Mo4S7Te (R3m, no. 160) by PET-OMat-S (machine-learned potential) (remark: without LO-TO splitting) → ω_max(Γ) 427 cm-1
CaMg2SbAs (P3m1) by PET-OMAD-S (machine-learned potential) → C44 34.24 GPa, isotropic Poisson ratio (VRH) 0.227, longitudinal wave speed cL in a polycrystal 4.757 km s⁻¹, polycrystalline transverse sound velocity 2.828 km s⁻¹, Debye temperature derived from elastic moduli 317.7 K
AlHgRbF6 (P312, no. 149) by GGA-PBEsol (remark: doubtful) → mh* (harmonic average over directions) 5.705 m₀
Hf2S3Te (P3m1, no. 156) by HSE → calculated bandgap energy 0.0 eV
MgRb2I4 (I4/mmm, no. 139) by TASK → electron effective mass m* 0.68 m₀
NbPt2 (I4/mmm) by r2SCAN+SOC → density of states within about 0.2 eV of the Fermi energy 0.452 states/eV per atom, ⟨vF⟩ 4.765 10⁵ m/s
GaRh2Mn (Fm-3m, no. 225) by HSE12 → average volume per atom 14 A^3/atom
AcNaSeTe (R3m, no. 160) by BEEF-vdW → formation energy from the elements -1.6 eV atom⁻¹
Pd5Mg (P-62m, no. 189) by GGA-PBEsol → lowest ω_opt(Γ) (< 0 if imaginary) 101.7 cm-1
TlMoOCl4 (C2, no. 5) by rVV10 → formation energy from the elements -1.4 eV atom⁻¹
CuPtHf4 (P4/mmm, no. 123) by GGA-PBEsol → lowest ω_opt(Γ) (< 0 if imaginary) 61.01 cm-1
Ga2Hg2S3Se (Cm, no. 8) by r2SCAN+rVV10 → average distance from the Hg site to its 4 nearest neighbors 2.588 angstrom
Hf2SnSiO8 (P2/m, no. 10), constrained to the SnGe2SiO8 lattice by PBE0 → calculated bandgap energy 5.6 eV
PtLi2O3 (C2/m, no. 12), uniaxial [100] strain of +1.5% by B3LYP → calculated Eg (direct) 4.107 eV [experiment: unstrained PtLi2O3 (C2/m): band gap 2.3 eV (UV-visible reflectance)]
ZrHfN2 (R-3m, no. 166) by r²SCAN → resistivity–mean free path product in the basal plane 7.286 10⁻¹⁶ Ω m², c-axis resistivity scaling figure of merit (ρ0λ) 9.088 10⁻¹⁶ Ω m², relative energy E_rel (reference: P63/mmc structure) 48.75 meV atom⁻¹
AlSc2O (P63/mmc, no. 194) by r2SCAN+rVV10 → formation energy from the elements -1.8 eV atom⁻¹